Calculated properties

At the PET-OMAD-S (machine-learned potential) level, the (112̄0) surface of InGaS₃ (indium gallium sulfide) (R3c) (9.5 Å film) shows a specific surface energy of 0.41 J m-2.
According to DFT (PBE), B1 ScN has a mean atomic volume of 11.5 Å3/atom. As measured, ScN (Fm-3m) has a volume of 11.46 Å³/atom (diffraction).
At the rSCAN level, a neutral H interstitial in Nb (Im-3m) (32-atom cell, from the pure elements) (remark: doubtful: it includes the strain energy of another functional's geometry) shows a formation enthalpy of -0.57 eV.
At the r2SCAN meta-GGA level, the neutral point defect B_C (next to 1 C and 8 Nb) in Nb₆BC₃ (C2) (30-atom cell, from the pure elements) shows a formation enthalpy of -1.12 eV.
According to DFT (PBE), a thin film exposing the (112̄0) face of NbN (niobium nitride) (about 9 Å thick, with Zr for the outermost Nb) has a mean nearest-neighbour distance of 2.181 Å, a thickness between the outermost atoms of 7.435 Å and a minimum distance d_min from a substitution site to any atom in the rest of the slab of 2.119 Å.
According to r²SCAN+D3(BJ), Sr3Ca5 (I4/mmm) has a Debye characteristic temperature from elastic data of 172.9 K.
At the DFT (PBEsol) level, the (11-20) surface of PbSnSe2 (R-3m) (6.4 Å film) shows a work function of 4.18 eV.
According to r2SCAN meta-GGA, the (110) surface of Ti-Ru-Cu compound TiRu₂Cu (P4/mmm) (8.7 Å film) has a DOS within ~0.2 eV of EF of 1.060 states/eV per atom.